Cs2Te2S (No. 4) / r²SCAN+rVV10 / magnetic moment per atom: 0.0 Bohr magnetons per atom
Cr2TiV2O10 (P21/m) / r²SCAN+U (remark: the magnetic order is undecided) / magnetic moment per atom: 0.0 Bohr magnetons per atom
yttrium copper magnesium oxide (Y3Cu8MgO16) (No. 1) / r²SCAN+U (remark: the magnetic order is undecided) / magnetic moment per atom: 0.0 Bohr magnetons per atom
hafnium copper aluminum carbide (Hf4CuAl4C7) (No. 166) / r²SCAN / magnetic moment per atom: 0.0 Bohr magnetons per atom
ordered SnSb0.5As0.5 (No. 166) / r²SCAN / magnetic moment per atom: 0.0 Bohr magnetons per atom
Cs3SbTe4 (No. 62) / r²SCAN+rVV10 / magnetic moment per atom: 0.0 Bohr magnetons per atom
LaPSe4 (No. 142) / HSE06 / magnetic moment per atom: 0.0 Bohr magnetons per atom
potassium calcium copper oxide (K4CaCu2O4) (No. 92) / r²SCAN+U / magnetic moment per atom: 0.0 Bohr magnetons per atom
CuBeAuGeTe4 (No. 82) / HSE06+D3 / magnetic moment per atom: 0.0 Bohr magnetons per atom
Lu2ZnGaGeAsO2 (No. 160) / r²SCAN / magnetic moment per atom: 0.0 Bohr magnetons per atom
Ti-W-Re compound TiW6Re3 (No. 123) / GGA-PBEsol / magnetic moment per atom: 0.0 Bohr magnetons per atom
Y-Sn compound YSn2 (No. 63) / rev-vdW-DF2 / magnetic moment per atom: 0.0 Bohr magnetons per atom
beta-Mg3Sb2 / r²SCAN / magnetic moment per atom: 0.0 Bohr magnetons per atom
scandium magnesium ruthenium antimonide (ScMgRuSb) (No. 216) / r²SCAN / magnetic moment per atom: 0.0 Bohr magnetons per atom
K2Au3S2I (No. 166) / r²SCAN / magnetic moment per atom: 0.0 Bohr magnetons per atom
BiSc4Si2O4 (I4/mmm) / r²SCAN / magnetic moment per atom: 0.0 Bohr magnetons per atom
L12 Ni3Pd (Pm-3m) / r²SCAN / magnetic moment per atom: 0.7 Bohr magnetons per atom [experimental value: Ni0.75Pd0.25 (alloy, Fm-3m): saturation moment per atom = 0.59 μB]
Li2PbTeO6 (R3) / r²SCAN+rVV10 / magnetic moment per atom: 0.0 Bohr magnetons per atom
Ca2Pd4Sn3 (Cmce) / r²SCAN / magnetic moment per atom: 0.0 Bohr magnetons per atom
bismuth rhodium sulfide (BiRh3S6) (No. 163) / r²SCAN+rVV10 / magnetic moment per atom: 0.0 Bohr magnetons per atom
BeSiN2 (No. 29) / r²SCAN+rVV10 / magnetic moment per atom: 0.0 Bohr magnetons per atom
Ag4Pd4Au2Po4Te7 (C2/m) / r²SCAN+rVV10 / magnetic moment per atom: 0.0 Bohr magnetons per atom
Hf-Co-Rh-Bi compound Hf3CoRh2Bi3 (No. 62) / r²SCAN / magnetic moment per atom: 0.0 Bohr magnetons per atom
Hf2ZrC3 (P-3m1) / r²SCAN / magnetic moment per atom: 0.0 Bohr magnetons per atom